Simulation summary

ordered Ge₀.₇₅Si₀.₂₅ (P3m1) (uniaxially strained by +1.2% along [11̄00]) was studied in Tersoff (force field), where its cell volume per atom equals 22 Å³ per atom. WReS₃Te (P2₁/m) was studied in rVV10, where its cell volume per atom equals 21 Å³ per atom. Experiment gives unstrained Mn3AgN (Pm-3m) a volume of 12.99 Å³/atom (diffraction). Within DFT-PBE, Mn₃AgN (P4̄m2) ((001) biaxial strain, ε = -1%) is found to have a cell volume per atom of 12 Å³ per atom. ordered Ti₅Ge₂.₅Si₀.₅ (Amm2) was studied in DFT-PBEsol, where its cell volume per atom equals 16 Å³ per atom.